Computed values

MACE-MPA-0 (machine-learned potential) predicts that LiBiO3 (R3c) has a formation energy per atom of -1.4 eV/atom.
GGA-PBE gives cubic InP (F-43m, cubic) a volume of 26 Å³/atom. When it is measured, the volume is 25.27 Å³/atom (diffraction).